SbI<sub>3</sub>Cl<sub>5</sub>F<sub>3</sub> in P1, no. 1 by PBE+D3(BJ) (remark: doubtful) => lattice constant b 6.935 Å
ordered GaTe<sub>0.5</sub>Se<sub>0.5</sub>, freestanding sheet by PBEsol (remark: doubtful) => lattice constant b 6.754 Å
SiO<sub>2</sub> in Ima2, no. 46 by PBEsol (remark: doubtful) => lattice constant b 8.643 Å
Rh<sub>2</sub>Co<sub>2</sub>NiPtAl<sub>6</sub> in Imm2, no. 44 by PBEsol (remark: doubtful) => lattice constant b 5.897 Å, lattice constant c 12.42 Å
LiCaCu<sub>4</sub> in Cmmm, no. 65, Zr-on-Ca substitution, biaxial ε<sub>∥</sub> = +0.5% in (100) ∥ {11-20}_hex of the parent lattice, 25% Zr-doped by PBE => lattice constant b 9.297 Å, lattice constant c 4.195 Å, mean distance from the doped site to its 18 nearest neighbours 3.146 Å, change in volume per atom -1.153 %
AgGa<sub>4</sub> in Ccce, no. 68 by PBEsol (remark: doubtful) => lattice constant b 11.96 Å
Ni8GeSi7 in Cm, Ag substituting for Ni (site 4 of 6), 12.5% Ag by r²SCAN (remark: doubtful) => lattice constant b 6.753 Å
NaCuO2 in C2/m, F substituting for O, 25% F by PBE => lattice constant b 2.837 Å, lattice constant c 6.177 Å, mean distance from the doped site to its 2 nearest neighbours 2.047 Å
LiB3C3 in Amm2 by PBEsol => lattice constant b 7.910 Å, lattice constant c 4.776 Å
Sn<sub>2</sub>Ge<sub>4</sub>Se<sub>3</sub>Te<sub>3</sub> in Cm, no. 8 by PBEsol => lattice constant b 12.50 Å, β of the conventional cell 108.9 °
AuCuO in Cmme, no. 67, Hg-on-Cu substitution, substitution level 1/8 by PBEsol => lattice constant b 6.346 Å, lattice constant c 4.511 Å
Bi<sub>2</sub>Sb<sub>4</sub>Te<sub>9</sub> in P1, no. 1, Br-on-Te substitution (site 3 of 9), substitution level 1/18 by r²SCAN+D3(BJ) (remark: doubtful) => lattice constant b 10.60 Å, lattice constant c 11.44 Å
α-NaH<sub>2</sub>N by PBEsol => lattice constant b 8.998 Å, lattice constant c 10.20 Å, density 1.438 g/cm³, mean distance to the nearest neighbour 1.380 Å, mean distance from Na to its 10 nearest neighbours 2.591 Å; vs observed: a = 8.949, b = 10.456, c = 8.061 Å (on the paper's own axes), density = 1.39 g/cm³ (298 K)
BeCl<sub>2</sub> in C2/c, no. 15 by r²SCAN+D3(BJ) (remark: doubtful) => lattice constant b 9.704 Å, lattice constant c 5.157 Å
LiO<sub>4</sub>Cl in Cmcm, no. 63 by PBE (remark: doubtful) => lattice constant b 7.453 Å, lattice constant c 6.357 Å
GeSi<sub>6</sub> in P1, no. 1, Sb-on-Ge substitution (site 1 of 2), substitution level 1/4 by PBEsol => lattice constant b 6.721 Å, mean distance from the doped site to its 4 nearest neighbours 2.575 Å, change in volume per atom 1.126 %